DFT results

Crystal  Space group  Case  experiment  Functional  Remark  Result
AgAlTe2  I-42d  +1.6% uniaxial strain along [110]  -  r2SCAN  -  lowest zone-center optical phonon frequency (negative if imaginary) 31.53 cm⁻¹; mean electronic dielectric constant ε_∞ 7.566; static refractive index n(0) averaged over directions 2.751
SrV2O6  C2/m, monoclinic  under 6 GPa pressure  -  DD-r2SCANH  -  calculated energy gap 4.40 eV
MgHfN2  R-3m, rhombohedral  -  -  LDA  -  volume per atom 10.9 Å³/atom
KNaCuAs  Ama2, orthorhombic  -  -  HSE06  -  ΔH_f -0.41 eV atom⁻¹
AuZn5  P-62m, hexagonal  -1.5% biaxial strain in (0001), no Poisson relaxation  -  r2SCAN  -  electronic DOS in a window of about ±0.2 eV centered on the Fermi energy 0.166 states/eV per atom; total energy per atom referenced to zero strain 5.620 meV per atom; average in-plane stress (σ_xx + σ_yy)/2 (tensile > 0) -4.258 GPa
SrMgGa4  P-6m2, hexagonal  -  -  PBEsol  -  lowest zone-center optical phonon frequency (negative if imaginary) 84.02 cm⁻¹
CsK2P  Fm-3m, cubic  at the lattice parameters of RbK2P  -  r2SCAN  without LO-TO splitting  ω_max(Γ) 141 cm⁻¹
Zn2Sn2Bi3As  C2  -  -  HSE06  -  volume per atom 32.2 Å³/atom
ScHAt2  P63/mmc, hexagonal  -  -  PET-MAD-S 1.6+D3(BJ) (machine-learned potential)  -  bulk modulus K 32 GPa
HgCd3Se3Te  P3m1, trigonal  at the lattice parameters of HgZn3Se3Te  -  HSE06  without LO-TO splitting  ω_max(Γ) 234 cm⁻¹
Y2AlSi2  Immm, orthorhombic  -  volume 20.17 Å³/atom (diffraction)  LDA  -  volume per atom 19.3 Å³/atom
MgCu2GeSe4  I-42m, tetragonal  +3% [001] uniaxial strain  -  r2SCAN  -  average lateral strain -1.082 %